Calculated properties

At the r2SCAN+rVV10 level, Ge<sub>2</sub>SiP<sub>4</sub> (Pnma, orthorhombic) shows a volume per atom of 22.7 Å3/atom.

At the r2SCAN level, NaBaInTeO<sub>6</sub> (P-6c2, hexagonal) shows a volume per atom of 14.6 Å3/atom.

According to r2SCAN, Na<sub>9</sub>Li<sub>4</sub>Fe<sub>3</sub>Zr<sub>4</sub>Ti<sub>4</sub>O<sub>27</sub> (P321, trigonal) has a volume per atom of 11.2 Å3/atom.

According to r2SCAN+rVV10, IrZn<sub>2</sub>Sb (P2<sub>1</sub>/c, monoclinic) has a volume per atom of 17.9 Å3/atom.

According to r2SCAN, BiVO<sub>4</sub> (C2, monoclinic) has a volume per atom of 15.5 Å3/atom. In the lab, BiVO4 (Pbcn) shows a volume of 13.46 Å³/atom (diffraction).

At the r2SCAN+rVV10 level, CuC (Cmcm, orthorhombic) shows a volume per atom of 10.6 Å3/atom.

At the r2SCAN level, MgVO<sub>2</sub> (P2/c, monoclinic) shows a volume per atom of 9.5 Å3/atom.

According to r2SCAN, CrNi<sub>2</sub>Ir (P4/nmm, tetragonal) has a volume per atom of 11.9 Å3/atom.

According to r2SCAN+rVV10, CaY<sub>2</sub>Te<sub>4</sub> (P2/m, monoclinic) has a volume per atom of 34.2 Å3/atom.

According to r2SCAN, Li<sub>3</sub>ScNi<sub>2</sub> (P3m1, trigonal) has a volume per atom of 16.9 Å3/atom.

According to r2SCAN+rVV10, Ca<sub>2</sub>NI (R-3m, rhombohedral) has a volume per atom of 22.4 Å3/atom.

At the r2SCAN level, Zn3HfO5 (Pca21) shows a volume per atom of 11.9 Å3/atom.

According to r2SCAN+U, AlVBO<sub>5</sub> (Pnnm, orthorhombic) has a volume per atom of 9.9 Å3/atom.

At the r2SCAN level, LaMn<sub>3</sub>AlN<sub>4</sub> (C2/m, monoclinic) shows a volume per atom of 12.0 Å3/atom.

According to r2SCAN+rVV10, Y2MoO5(O2) (P21/c) has a volume per atom of 12.0 Å3/atom.

At the r2SCAN+U level, SrCuCrF<sub>6</sub> (P-1, triclinic) shows a volume per atom of 13.2 Å3/atom.